formula & space group & system & method & remark & result & experiment \\
\hline
W₂Ba₃O₈ & #166 & - & DFT-PBE & - & formation energy from the elements -2.40 eV atom⁻¹ & - \\
stishovite (SiO₂) & #136 & - & DFT-PBE & without LO-TO splitting & highest-frequency Γ mode without LO–TO splitting 905 1/cm & highest zone-centre phonon 966.2 cm⁻¹ (Raman) \\
AlGaO₃ & #8 & at 3 GPa & PBE+D3(BJ) & - & calculated VBM–CBM gap 3.42 eV & AlGaO3 (alloy, R-3c): band gap 6.45 eV (film, XPS energy-loss onset) \\
Sn₈AuNi & #21 & - & PW91 & - & formation energy from the elements -0.04 eV atom⁻¹ & - \\
Zn₃CaO₄ & #38 & - & DFT-PBEsol & - & lowest q = 0 optical phonon frequency ν_opt (minus sign if imaginary) 50.09 1/cm & - \\
ordered InSb₀.₅P₀.₅ & #115 & - & DFT-PBE & - & formation energy from the elements -0.13 eV atom⁻¹ & - \\
Li3LaBi2 & P-3m1 & +1% biaxial strain in the (0001) plane & PET-OMat-S (machine-learned potential) & - & lowest q = 0 optical phonon frequency ν_opt (minus sign if imaginary) 59.33 1/cm & - \\
Ruddlesden-Popper Ba2SnO4 & I4/mmm & +3% biaxial strain in the (110) plane, other dimensions held & DFT-PBEsol & - & calculated lowest direct bandgap 2.614 eV & - \\
InSbSeTe2 & Imm2 & +1.2% biaxial strain in the (001) plane & LAK & - & calculated VBM–CBM gap 0.00 eV & - \\
VTi₃In₂O₉ & #12 & - & PBE+U & - & volume 14.3 Å3/atom & - \\
Hf2CN & R-3m & - & SCAN & - & calculated VBM–CBM gap 0.00 eV & - \\
OsSe₂ & #58 & - & DFT-PBEsol & without LO-TO splitting & highest-frequency Γ mode without LO–TO splitting 309 1/cm & - \\